DFT results

* rhombohedral Ru$_4$GeSi$_3$ (R3), (0001)-plane biaxial strain: +2%: PET-OMAD-S (machine-learned potential) V/N 13.5 Å^3/atom
* monoclinic Si$_5$GeN$_8$ (Pm), [100] axis strained uniaxially by -3%: PET-MAD-S 1.6 (machine-learned potential) V/N 10.5 Å^3/atom
* cubic Sn$_3$PbS$_4$ (Pm-3m): rev-vdW-DF2 V/N 26.0 Å^3/atom
* rhombohedral SrCu$_2$Ga (R-3m), [0001] axis strained uniaxially by -0.5%: GGA-PBEsol V/N 20.2 Å^3/atom; vs measured: unstrained SrCu2Ga (R-3m): volume 20.96 Å³/atom (diffraction)
* cubic VMn$_2$Tl (Fm-3m): GGA-PBEsol (remark: doubtful) V/N 14.8 Å^3/atom
* monoclinic Sn$_2$GeSiO$_8$ (C2): MACE-MPA-0 (machine-learned potential) V/N 18.2 Å^3/atom
* SnGe4C (P21): GGA-PBEsol V/N 19.8 Å^3/atom
* Ba2SnTiO6 (Amm2), +1.5% uniaxial strain along [001]: GGA-PBEsol V/N 13.6 Å^3/atom
* monoclinic Ta$_2$Nb$_4$C$_3$ (Cm): MACE-MPA-0 (machine-learned potential) V/N 14.0 Å^3/atom
* GaBP2 (P-4m2): r2SCAN+rVV10 V/N 15.6 Å^3/atom
* GaAlS3 (Cm): GGA-PBEsol V/N 18.8 Å^3/atom
* trigonal Zn$_3$SeTe$_2$ (P3m1), (0001)-plane biaxial strain: -2%: r²SCAN V/N 25.8 Å^3/atom
* hexagonal HfCo$_6$Ge$_6$ (P6/mmm), [1-100] axis strained uniaxially by -2.4%: SevenNet-l3i5 (machine-learned potential) V/N 13.1 Å^3/atom
* rhombohedral Pt$_4$Bi$_7$Sb (R3): WC V/N 25.6 Å^3/atom
* monoclinic ScAlO$_3$ (C2/m): rigid-ion Morse (force field) V/N 10.4 Å^3/atom; vs measured: ScAlO3 (Pnma): volume 9.30 Å³/atom (283 K, diffraction)
* pyrophanite (MnTiO$_3$) (R-3): GGA-PBEsol V/N 10.5 Å^3/atom; vs measured: volume 10.89 Å³/atom (diffraction)